DFT results

Formula; Symmetry; System; Method; Remark; Result; experimental value
orthorhombic LuY2Fe3Ge6; Cmmm; -; GGA-PBE; -; heat of formation -0.51 eV/atom; -
hexagonal VTaSe4; P-6m2; ferromagnetic; r²SCAN; -; "electronic density of states near the Fermi level (within about 0.4 eV) 0.305 states/eV per atom; degree of spin polarisation around EF -2.69 %; maximum atom-resolved spin moment 1.097 μ_B"; -
rhombohedral W2CSi; R-3m; -; r²SCAN; -; cell volume per atom 12.6 Å3/atom; -
1T-SnSe2; P-3m1; -; PBE+D3(BJ); -; bulk modulus 35 GPa; -
rhombohedral LiInTi2O6; R3; -; SevenNet-0 (machine-learned potential); -; "isotropic shear modulus μ (Hill approximation) 55.81 GPa; VRH Young's modulus 145.1 GPa; C11 228.9 GPa; C12 103.8 GPa; C13 66.84 GPa; C33 174.1 GPa"; -
rhombohedral SrGeS3; R32; -; MACE-MPA-0 (machine-learned potential); -; lowest zone-centre optic mode frequency (negative when imaginary) 30.22 cm-1; -
NaCl-type LaTe; -; -; GGA-PBEsol; -; cell volume per atom 32.6 Å3/atom; volume 33.22 Å³/atom (diffraction)
tetragonal InNbO4; I-4m2; in the ScNbO4 lattice; GGA-PBEsol; -; "mean distance to the closest neighbouring atom 1.978 Å; mean distance d_avg of the 6 nearest atoms from the In site 2.121 Å"; -
tetragonal PbSnO3; P4mm; -; GGA-PBE; -; heat of formation -1.24 eV/atom; -
rhombohedral ordered EuS0.5Te0.5; R-3m; -; WC; -; total magnetic moment per atom 3.48 Bohr magnetons per atom; -
rock-salt NbN; -; -; GGA-PBE; -; electronic density of states near the Fermi level (within about 0.2 eV) 0.502 states/eV per atom; -
rutile TiO2; P42/mnm; uniaxial [001] strain of -1.6%; GGA-PBE; doubtful; lowest zone-centre optic mode frequency (negative when imaginary) -25.33 cm-1; -